Calculated properties

compound, space group, system, functional, remark, result, expt.
tetragonal zircon BiVO4, "I41/amd, No. 141", +1.5% [001] uniaxial strain, PET-OMAD-S (machine-learned potential), -, average lattice thermal conductivity at 300 K 1.789 W/(m K); in-plane (⊥ c) lattice thermal conductivity at 300 K 1.383 W/(m K); phonon thermal conductivity along the c-axis at 300 K 2.603 W/(m K); orientation-averaged phonon thermal conductivity at 300 K for isotopically pure material 1.790 W/(m K), "unstrained BiVO4 (C2/c): thermal conductivity 1.74 W/(m K) (polycrystal, 96% dense, 295 K, laser flash diffusivity with DSC heat capacity)"
zinc-blende GaN, F-43m, -, PET-OMat-S (machine-learned potential), -, average lattice thermal conductivity at 300 K 194.4 W/(m K); orientation-averaged phonon thermal conductivity at 300 K for isotopically pure material 277.8 W/(m K), "GaN (hexagonal, P63mc): thermal conductivity 210 W/(m K)"
Sc2AlN3, P-3m1, +2.4% biaxial strain in the (0001) plane, PET-OMat-S (machine-learned potential), -, average lattice thermal conductivity at 300 K 10.74 W/(m K); in-plane (⊥ c) lattice thermal conductivity at 300 K 10.07 W/(m K); phonon thermal conductivity along the c-axis at 300 K 12.08 W/(m K); orientation-averaged phonon thermal conductivity at 300 K for isotopically pure material 10.74 W/(m K), -
zinc-blende AlP, "F-43m, No. 216", -, PBEsol, -, average lattice thermal conductivity at 300 K 86.55 W/(m K); orientation-averaged phonon thermal conductivity at 300 K for isotopically pure material 86.55 W/(m K), thermal conductivity 0.9 W/(cm K) (300 K)
Ga2GeS, "I-42d, No. 122", -, PBEsol, doubtful: two programs disagree under PBEsol, average lattice thermal conductivity at 300 K 9.859 W/(m K); in-plane (⊥ c) lattice thermal conductivity at 300 K 10.06 W/(m K); orientation-averaged phonon thermal conductivity at 300 K for isotopically pure material 10.09 W/(m K), -
1T-HfS2, P-3m1, +0.75% biaxial strain in the (0001) plane, PET-MAD-S 1.6+D3(BJ) (machine-learned potential), -, average lattice thermal conductivity at 300 K 11.96 W/(m K); in-plane (⊥ c) lattice thermal conductivity at 300 K 16.93 W/(m K); phonon thermal conductivity along the c-axis at 300 K 2.007 W/(m K); orientation-averaged phonon thermal conductivity at 300 K for isotopically pure material 12.06 W/(m K), -
ScBiSe3, P21/m, -, PET-OMAD-S+D3(BJ) (machine-learned potential), doubtful, average lattice thermal conductivity at 300 K 2.091 W/(m K); orientation-averaged phonon thermal conductivity at 300 K for isotopically pure material 2.102 W/(m K), -
CoSbS, "P213, No. 198", -, PET-MAD-S 1.6 (machine-learned potential), -, average lattice thermal conductivity at 300 K 15.01 W/(m K); orientation-averaged phonon thermal conductivity at 300 K for isotopically pure material 15.15 W/(m K), CoSbS (phase not stated): thermal conductivity 9.6 W/(m K) (298 K)
rock-salt BaTe, "Fm-3m, No. 225", +0.75% (001) biaxial strain, PET-MAD-S 1.6+D3(BJ) (machine-learned potential), -, average lattice thermal conductivity at 300 K 8.127 W/(m K); in-plane (⊥ c) lattice thermal conductivity at 300 K 7.763 W/(m K); phonon thermal conductivity along the c-axis at 300 K 8.854 W/(m K); orientation-averaged phonon thermal conductivity at 300 K for isotopically pure material 8.353 W/(m K), -
CuAu-ordered CuAlS2, -, -, PET-MAD-S 1.6+D3(BJ) (machine-learned potential), -, average lattice thermal conductivity at 300 K 8.890 W/(m K); in-plane (⊥ c) lattice thermal conductivity at 300 K 10.12 W/(m K); phonon thermal conductivity along the c-axis at 300 K 6.441 W/(m K); orientation-averaged phonon thermal conductivity at 300 K for isotopically pure material 8.950 W/(m K), -
Pb3SnTe4, "C2/m, No. 12", -, r2SCAN, -, average lattice thermal conductivity at 300 K 0.748 W/(m K); orientation-averaged phonon thermal conductivity at 300 K for isotopically pure material 0.749 W/(m K), -
zinc-blende BeSe, F-43m, -, PBEsol, -, average lattice thermal conductivity at 300 K 110.1 W/(m K); orientation-averaged phonon thermal conductivity at 300 K for isotopically pure material 269.7 W/(m K), -
Cd3ZnSe4, "R3m, No. 160", -, PET-MAD-S 1.6+D3(BJ) (machine-learned potential), -, average lattice thermal conductivity at 300 K 4.351 W/(m K); in-plane (⊥ c) lattice thermal conductivity at 300 K 4.625 W/(m K); phonon thermal conductivity along the c-axis at 300 K 3.802 W/(m K); orientation-averaged phonon thermal conductivity at 300 K for isotopically pure material 4.444 W/(m K), -
InGaPAs, "Pmc21, No. 26", -, PET-OMat-S (machine-learned potential), -, average lattice thermal conductivity at 300 K 20.05 W/(m K); orientation-averaged phonon thermal conductivity at 300 K for isotopically pure material 20.20 W/(m K), -
TeO3, "R-3c, No. 167", -, PBEsol, -, average lattice thermal conductivity at 300 K 48.85 W/(m K); in-plane (⊥ c) lattice thermal conductivity at 300 K 41.71 W/(m K); phonon thermal conductivity along the c-axis at 300 K 63.14 W/(m K); orientation-averaged phonon thermal conductivity at 300 K for isotopically pure material 50.52 W/(m K), -
KTaO3, "Pm-3m, No. 221", -, PET-OMat-S (machine-learned potential), -, average lattice thermal conductivity at 300 K 11.17 W/(m K); orientation-averaged phonon thermal conductivity at 300 K for isotopically pure material 11.22 W/(m K), "thermal conductivity 13.4 W/(m K) (300 K, 3-omega)"
MgCd2O3, "P-3m1, No. 164", +0.75% (0001) biaxial strain, PET-OMat-S (machine-learned potential), -, average lattice thermal conductivity at 300 K 4.118 W/(m K); in-plane (⊥ c) lattice thermal conductivity at 300 K 4.207 W/(m K); phonon thermal conductivity along the c-axis at 300 K 3.940 W/(m K); orientation-averaged phonon thermal conductivity at 300 K for isotopically pure material 4.158 W/(m K), -
SrBrCl, "F-43m, No. 216", -, PBEsol, -, average lattice thermal conductivity at 300 K 1.105 W/(m K); orientation-averaged phonon thermal conductivity at 300 K for isotopically pure material 1.107 W/(m K), -
ceria (CeO2), Fm-3m, -0.75% uniaxial strain along [001], PET-OMat-S+D3(BJ) (machine-learned potential), -, average lattice thermal conductivity at 300 K 15.26 W/(m K); in-plane (⊥ c) lattice thermal conductivity at 300 K 14.56 W/(m K); phonon thermal conductivity along the c-axis at 300 K 16.65 W/(m K); orientation-averaged phonon thermal conductivity at 300 K for isotopically pure material 15.28 W/(m K), "unstrained CeO2 (Fm-3m): thermal conductivity 11.5 W/(m K) (ceramic, 311 K, bulk density 6.20 g/cm3, not fully dense), thermal conductivity 11.5 W/(m K) (ceramic, 310.9 K, bulk density 6.20 g/cm3), thermal conductivity 14.1 W/(m K) (polycrystal, 95% dense, 295 K)"
BaZnO2, "Cmcm, No. 63", under an applied pressure of 15 GPa, PET-OMat-S (machine-learned potential), -, average lattice thermal conductivity at 300 K 7.586 W/(m K); orientation-averaged phonon thermal conductivity at 300 K for isotopically pure material 7.682 W/(m K), -
diamond-cubic Ge, "Fd-3m, No. 227", -, r2SCAN, -, average lattice thermal conductivity at 300 K 61.42 W/(m K); orientation-averaged phonon thermal conductivity at 300 K for isotopically pure material 69.65 W/(m K), "thermal conductivity 59.9 W/(m K) (diamond, 300 K)"
MgZn2Te3, C2221, -, PET-OMat-S (machine-learned potential), -, average lattice thermal conductivity at 300 K 9.982 W/(m K); orientation-averaged phonon thermal conductivity at 300 K for isotopically pure material 10.25 W/(m K), -
Sn3HfO8, "C2/m, No. 12", -, PET-OMat-S (machine-learned potential), -, average lattice thermal conductivity at 300 K 19.68 W/(m K); orientation-averaged phonon thermal conductivity at 300 K for isotopically pure material 20.19 W/(m K), -
stannite BeCu2SnSe4, -, -, PBEsol, doubtful, average lattice thermal conductivity at 300 K 7.644 W/(m K); in-plane (⊥ c) lattice thermal conductivity at 300 K 8.110 W/(m K); orientation-averaged phonon thermal conductivity at 300 K for isotopically pure material 7.826 W/(m K), -